{"compound": "strontium digermanide", "space_group": "I4/mmm, no. 139", "method": "MACE-MPA-0 (machine-learned potential)", "mean atomic volume [Å³ per atom]": 29.4, "experimental value": "SrGe2 (P-3m1): volume = 25.11 Å³/atom (diffraction)"}
{"compound": "Cu₂AuAl", "space_group": "Fm-3m, no. 225", "method": "DFT (PBEsol)", "mean atomic volume [Å³ per atom]": 13.6}
{"compound": "Cd₂Si₂S₃Te₃", "space_group": "C2/m, no. 12", "method": "DFT-LDA", "mean atomic volume [Å³ per atom]": 22.7}
{"compound": "α-germanium(II) telluride", "method": "optB88-vdW", "mean atomic volume [Å³ per atom]": 28.4, "experimental value": "GeTe (Fm-3m): volume = 26.81 Å³/atom (diffraction)"}
{"compound": "ordered In₀.₂Ga₀.₈Bi", "space_group": "R3m, no. 160", "method": "PET-OMat-S (machine-learned potential)", "mean atomic volume [Å³ per atom]": 35.2}
{"compound": "YTiGe", "space_group": "P4/nmm, no. 129", "system": "(001)-plane biaxial strain: +1.2%", "method": "MACE-MPA-0 (machine-learned potential)", "mean atomic volume [Å³ per atom]": 21.2, "experimental value": "unstrained YTiGe (P4/nmm): volume = 20.85 Å³/atom (diffraction)"}
{"compound": "TaRuSi", "space_group": "Ima2", "method": "r2SCAN meta-GGA", "mean atomic volume [Å³ per atom]": 14.6}
{"compound": "Ga3Al3Sb5P", "space_group": "P3m1", "method": "DFT (PBE)", "mean atomic volume [Å³ per atom]": 28.6}
{"compound": "FeCo₈Ni", "space_group": "P3m1, no. 156", "method": "DFT (PBEsol)", "mean atomic volume [Å³ per atom]": 10.4}
{"compound": "tungsten(VI) sulfide", "space_group": "Pm-3m, no. 221", "method": "r2SCAN meta-GGA", "mean atomic volume [Å³ per atom]": 25.4}
{"compound": "NbCo6Ge4Si2", "space_group": "P-6m2", "method": "DFT (PBEsol)", "mean atomic volume [Å³ per atom]": 12.2}
{"compound": "A7 elemental antimony", "system": "(0001)-plane biaxial strain: +0.5%", "method": "DFT (PBEsol)", "mean atomic volume [Å³ per atom]": 30.0, "experimental value": "unstrained Sb (R-3m): volume = 30.14 Å³/atom (diffraction)"}
{"compound": "TaW", "space_group": "Cmm2, no. 35", "method": "DFT (PBE)", "mean atomic volume [Å³ per atom]": 17.1}
{"compound": "BeAu₄S₆", "space_group": "R-3m, no. 166", "method": "DFT (PBE)", "mean atomic volume [Å³ per atom]": 23.8}
{"compound": "rock-salt germanium(II) selenide", "space_group": "Fm-3m, no. 225", "method": "DFT-LDA", "mean atomic volume [Å³ per atom]": 21.1, "experimental value": "GeSe (Pnma): volume = 22.91 Å³/atom (diffraction)"}
{"compound": "HfZr2GeO8", "space_group": "P-4m2", "method": "DFT (PBE)", "mean atomic volume [Å³ per atom]": 11.2}
{"compound": "cubic CsCdCl3", "space_group": "Pm-3m", "method": "r2SCAN+D3(BJ)", "mean atomic volume [Å³ per atom]": 28.6, "experimental value": "volume = 28.12 Å³/atom (diffraction)"}
{"compound": "SnO", "space_group": "Cmc21", "system": "at 2 GPa", "method": "PBE+D3(BJ)", "mean atomic volume [Å³ per atom]": 16.5, "experimental value": "SnO (Cmc21) at ambient pressure: volume = 19.88 Å³/atom (diffraction)"}
{"compound": "MgZnAsF", "space_group": "P3m1", "system": "at 6 GPa", "method": "r2SCAN meta-GGA", "mean atomic volume [Å³ per atom]": 18.4}
{"compound": "In2AlAsSb2", "space_group": "P3m1", "system": "at 2 GPa", "method": "PET-OMAD-S (machine-learned potential)", "mean atomic volume [Å³ per atom]": 29.4}
{"compound": "YSc3InN5", "space_group": "R3m", "system": "+2.4% biaxial strain in the (0001) plane", "method": "SevenNet-0 (machine-learned potential)", "mean atomic volume [Å³ per atom]": 12.8}
{"compound": "ordered Sn₀.₂₅Si₀.₂₅Ge₀.₅", "space_group": "P3m1, no. 156", "system": "P3m1 atomic arrangement with 17% mixed pairs", "method": "DFT (PBE)", "mean atomic volume [Å³ per atom]": 25.8}
{"compound": "Ge2Ga2Se5", "space_group": "P-3m1", "method": "rev-vdW-DF2", "mean atomic volume [Å³ per atom]": 22.2}
{"compound": "Ba₃Al₂Si₂", "space_group": "Immm, no. 71", "system": "(100)-plane biaxial strain: -3%", "method": "DFT (PBE)", "mean atomic volume [Å³ per atom]": 30.1, "experimental value": "unstrained Ba3Al2Si2 (Immm): volume = 29.86 Å³/atom (diffraction)"}
{"compound": "CoAg", "space_group": "P4/nmm, no. 129", "method": "DFT (PBE)", "mean atomic volume [Å³ per atom]": 14.5}
{"compound": "orthorhombic calcium dihydride", "system": "(010)-plane biaxial strain: -0.8%", "method": "PET-OMat-S (machine-learned potential)", "mean atomic volume [Å³ per atom]": 11.7, "experimental value": "unstrained CaH2 (Pnma): volume = 11.98 Å³/atom (diffraction)"}
{"compound": "mohite (dicopper tin trisulfide)", "method": "DFT (PBEsol)", "mean atomic volume [Å³ per atom]": 19.6, "experimental value": "volume = 20.11 Å³/atom (diffraction)"}
{"compound": "TaMoSe₄", "space_group": "P2/m, no. 10", "method": "DFT-LDA", "mean atomic volume [Å³ per atom]": 20.0}
{"compound": "NaCuH₂S₂", "space_group": "Pccm, no. 49", "system": "(010)-plane biaxial strain: -1%", "method": "DFT (PBE)", "mean atomic volume [Å³ per atom]": 17.0}
{"compound": "PdCoSi₄", "space_group": "R-3m, no. 166", "system": "P = 10 GPa", "method": "PET-OMAD-S (machine-learned potential)", "mean atomic volume [Å³ per atom]": 13.2}
{"compound": "Cd3Cu3P4", "space_group": "P-42m", "system": "at 2 GPa", "method": "DFT (PBE)", "mean atomic volume [Å³ per atom]": 19.3}
{"compound": "Sr₂ZrTiO₆", "space_group": "Amm2, no. 38", "method": "DFT-LDA", "mean atomic volume [Å³ per atom]": 12.8}